First-principles data

Within r2SCAN meta-GGA, Zr12Co4As13 (space group P-3m1, No. 164) is found to have a Wulff-shape surface energy Σγ_hkl A_hkl/ΣA_hkl of 0.55 J m⁻², an area fraction of the dominant facet family in the Wulff shape of 73 %, a particle flatness (Wulff model) of 4.83, a particle elongation (Gibbs–Wulff construction) of 1, a particle sphericity from the Wulff construction of 0.61 and a formation energy of a 5 nm nanoparticle of -0.929 eV/atom. Within r²SCAN+rVV10, Ag2GeTeO6 (space group R3, No. 146) is found to have an E_form of -1.1 eV/atom. Within HSE06 hybrid DFT, Gd4Si3O12 (space group R3) (remark: the magnetic order is undecided) is found to have a maximum atomic magnetic moment μ_max of 6.89 μ_B, a spontaneous magnetization of 0.33 T and a ferromagnetic stabilization energy relative to the lowest competing magnetic order of 0.0 meV per magnetic atom. NaTa7Sn2C6 (space group R3m) was studied in DFT-LDA, where its total magnetic moment per atom equals 0.0 μB per atom. RbBiSiO5 (space group Pna2_1, No. 33) was studied in r2SCAN meta-GGA, where its total magnetic moment per atom equals 0.0 μB per atom. Within r2SCAN meta-GGA, interstitial H in Zr4Cu4In3Sn (space group P-43m) is found to have a binding energy of a single interstitial H atom of -0.54 eV, a V(host + one H atom) − V(host) of 1.8 Å^3 and a net cell magnetic moment change ΔM for one added H atom of 0.00 μ_B. Ba4Sc2Zr2O11 (space group P4/mmm) was studied in r2SCAN meta-GGA, where its E_form equals -3.5 eV/atom. the ZrMoC2(10-13) surface (space group P6_3/mmc, No. 194) was studied in r2SCAN meta-GGA, where its surface energy equals 2.6 J m⁻². Within HSE06, as a correction to r²SCAN+rVV10, the CsAgTe(001) surface (space group P4/nmm, No. 129) is found to have an ionisation energy calculated with HSE06 of 2.03 eV and an E_vac − E_CBM (HSE06, most stable face) of 0.27 eV. Within HSE06 hybrid DFT, Zn3O2F2 (space group I4_1md, No. 109) (without spin polarization) is found to have a calculated minimum vertical gap between the valence and conduction bands of 3.27 eV and a ρ of 5.28 g/cc. Within DFT (PBEsol), LiTi20TaC12O11 (space group P31m, No. 157) is found to have a ρ of 5.15 g/cc, an energy relative to competing phases of 77 meV per atom and a DOS(EF) of 0.28 per eV per atom. Within HSE06 hybrid DFT, BaSr4Te5 (space group C2/m, No. 12) is found to have a total magnetic moment per atom of 0.0 μB per atom. SrC2 (space group Pa-3, No. 205) was studied in r2SCAN meta-GGA, where its E_form equals -0.1 eV/atom. In the lab, SrC2 (tetragonal, I4/mmm) shows a formation enthalpy of -84.5 kJ/mol (298 K). the Fe3ZnC(02-21) surface (space group R-3m, No. 166) was studied in r2SCAN meta-GGA, where its electron work function equals 5.1 eV. Within r2SCAN meta-GGA, Sc3O (space group P-3m1, No. 164) is found to have an E_form of -1.5 eV/atom. Within r2SCAN meta-GGA, HfNbGe (space group P6_3/mmc, No. 194) is found to have a B0 of 156 GPa. Within r2SCAN meta-GGA, Sr8Ti7GeO24 (space group Pm-3m, No. 221) is found to have an atomic volume of 12 Å^3/atom. LaPdZn (space group Pnma, No. 62) was studied in r2SCAN meta-GGA, where its B0 equals 78 GPa. Within r²SCAN+U, LiNbO3-type NiTiO3 is found to have a total magnetic moment per atom of 0.0 μB per atom. Measurements on NiTiO3 (R-3) find a saturation moment per atom of 0.446 μB (in a saturating field, 1.5 K, pulsed-field magnetisation). Within r2SCAN meta-GGA, ScTi2B6 (space group R-3m, No. 166) is found to have a ρ of 4.22 g/cc, an energy relative to competing phases of 11 meV per atom, a cohesive energy of 6.65 eV/atom and a DOS(EF) of 0.21 per eV per atom. CuSb2 (space group Pnnm, No. 58) was studied in r2SCAN meta-GGA, where its G equals 24 GPa and its Young's modulus E equals 66 GPa. Mn15ReN16 (space group Im-3m, No. 229) was studied in r2SCAN meta-GGA, where its ρ equals 6.91 g/cc, its energy relative to competing phases equals 48 meV per atom, its cohesive energy equals 4.65 eV/atom and its DOS(EF) equals 0.34 per eV per atom. Within r²SCAN+U, the NaLa2SbO6(011) surface (space group P2_1/c, No. 14) (remark: perhaps lowered by a distortion) is found to have a surface energy of 1.3 J m⁻². TbNi2Si2 (space group P4/nmm, No. 129) was studied in r2SCAN meta-GGA, where its atomic volume equals 15 Å^3/atom. As measured, TbNi2Si2 (I4/mmm) has a volume of 14.95 Å³/atom (diffraction).